Simulation summary

crystal, symmetry, case, experimental value, method, remark, result
MnS2, Pa-3, -, -, DFT-r2SCAN, doubtful: it includes the strain energy of another functional's geometry, relative energy E_rel (reference: Pnnm structure) 46.18 meV atom⁻¹
Al5As3GaP3, Cm, at the lattice parameters of InAl5P3As3, -, DFT-PBE, doubtful, electron band mass 0.13 m0
ordered GaP0.5Sb0.5, R-3m, -, -, PET-OMat-S (machine-learned potential), -, E_form -0.01 eV/atom
CMoNTi, Cm, -3.6% (001) biaxial strain, -, DFT (LDA), -, density of states within about 0.4 eV of the Fermi energy 0.346 states/eV per atom; strain energy Es 53.19 meV atom⁻¹; mean in-plane stress (negative in compression) -23.64 GPa
K2HfWF12, Cmmm, -, -, PBE0@PBE, -, calculated minimum direct energy gap 5.494 eV
anti-Ruddlesden-Popper Ba4Sb2O, I4/mmm, -1.5% uniaxial strain along [110], unstrained Ba4Sb2O (I4/mmm): volume 33.55 Å³/atom (diffraction), MACE-MPA-0 (machine-learned potential), -, cell volume per atom 36.9 Å3/atom
PbFCl-type OSZr, -, +1% (001) biaxial strain, -, DFT (LDA), doubtful, average high-frequency dielectric constant 10.49; orientationally averaged refractive index in the long-wavelength limit 3.239
CoZnO2, Cm, -0.75% biaxial strain in the (001) plane, -, PET-OMat-S (machine-learned potential), -, strain energy Es 0.990 meV atom⁻¹; mean in-plane stress (negative in compression) -1.719 GPa
zinc-blende AsB, -, -, -, DFT (LDA), -, static dielectric constant 9.8
O8Ru3Ti, Immm, -, -, DFT-r2SCAN, -, distance from O to its farthest first-shell neighbor 2.012 Å
C2GeMn6Sn, P4/mmm, -3% (001) biaxial strain, -, DFT-PBEsol, -, density of states within about 0.2 eV of the Fermi energy 0.683 states/eV per atom; spin polarization ratio near the Fermi energy -37.56 %; highest spin moment of any atom 1.072 μ_B; strain energy Es 37.52 meV atom⁻¹; mean in-plane stress (negative in compression) -19.57 GPa
Ge2N2O, Cmc21, +1.6% (001) biaxial strain, -, DFT-PBE, -, strain energy Es 4.499 meV atom⁻¹; mean in-plane stress (negative in compression) 3.188 GPa
H2Na2OSe, Pm, pressure: 4 GPa, -, DFT (LDA), -, electron band mass 0.32 m0
C2SiZr, P3m1, -, -, PET-OMAD-S (machine-learned potential), -, Hill shear modulus 48.67 GPa; modulus of elasticity (Hill average) 132.8 GPa; C11 282.1 GPa; C12 93.24 GPa; C13 91.97 GPa; C33 349.1 GPa
half-Heusler NiSbSc, -, -, -, DFT-r2SCAN, -, cell volume per atom 18.8 Å3/atom
w-AlN, -, at the lattice parameters of GaN, unstrained AlN (P63mc): band gap 6.19 eV (7 K), DFT (LDA), -, calculated band-gap energy 3.55 eV